Formula, Symmetry, System, experiment, Theory, Volume [Å³ per atom]
trigonal Al2NP, #156, (0001)-plane biaxial strain: +1%, -, PET-OMAD-S (machine-learned potential), 15
SnCuS2, Pmna, -, -, DFT-PBEsol, 19
tetragonal Ba3PtO4, #139, (001)-plane biaxial strain: +1%, -, r2SCAN+SOC, 18
KLi2As, Pmmn, -, -, DFT-HSE06, 23
tetragonal Ti4PtLi, #123, -, -, r2SCAN+SOC, 17
hexagonal LaAuO2, #194, -, -, OFR2, 19
tetragonal CrNi2Ag, #123, 10 GPa, -, DFT (LDA), 11
cubic BaF2, -, starting from the CaF2 prototype, volume 19.86 Å³/atom (diffraction), DFT (LDA), 19
orthorhombic VRh2Pt, #40, -, -, PET-OMat-S (machine-learned potential), 14
orthorhombic Mg3Rh2Ir, #65, -, -, DFT-PBEsol, 15
hexagonal In2O, #186, -, -, DFT-r2SCAN, 20
trigonal Li3CeBi2, #164, -, "volume 23.63 Å³/atom (200 K, diffraction)", DFT-PBEsol, 23
orthorhombic In2Ga3BSb6, #25, -, -, optB88-vdW, 30
monoclinic VMoSb4, #8, -, -, DFT-PBEsol, 21
B2CO, I-42d, -, -, SevenNet-l3i5 (machine-learned potential), 6
tetragonal BaCo2GeP, #107, -, -, DFT-PBEsol, 18
HfPbO4, Pmmm, -, -, DFT-r2SCAN, 13
trigonal NbWSSe3, #156, (0001)-plane biaxial strain: -0.8%, -, r2SCAN+D3(BJ), 20
Cu3Sb, I4/mmm, -, -, MS-PBEl, 14
Sr4Pt, P2/m, -, -, DFT-PBEsol, 44
Hf2ZrGa3Al6, Fmmm, +0.8% biaxial strain in the (001) plane, -, r2SCAN+SOC, 17
triclinic TiAl3, #2, -, -, DFT-PBEsol, 16
hexagonal AgNi2Cu3, #191, -, -, EAM (force field), 14
Hf2Si, I4/mcm, +1% uniaxial strain along [110], -, PET-MAD-S 1.6 (machine-learned potential), 19